Simulation summary

Q: What does PET-OMat-S (machine-learned potential) give for B2LuO6Sc (space group R-3) (-0.5% axial strain in the [0001] direction) (remark: without LO-TO splitting)?
A: The top zone-centre optical mode is 1200 cm^-1.

Q: What does r²SCAN give for Ga3O8ScZn2 (space group R-3m) (remark: without LO-TO splitting)?
A: The top zone-centre optical mode is 688 cm^-1.

Task: estimate the HSE06 result for FeSi (space group Pm-3m) (+2% biaxial strain in the (110) plane) (remark: without LO-TO splitting).
Answer: top zone-centre optical mode 352 cm^-1
As measured, unstrained FeSi (cubic B20, P213) has a highest zone-centre phonon of 436 cm⁻¹ (Raman scattering).

Task: estimate the PBEsol result for SiO2 (space group P21) (at 16 GPa) (remark: without LO-TO splitting).
Answer: top zone-centre optical mode 1285 cm^-1
As measured, SiO2 (P42/mnm) at ambient pressure has a highest zone-centre phonon of 966.2 cm⁻¹ (Raman).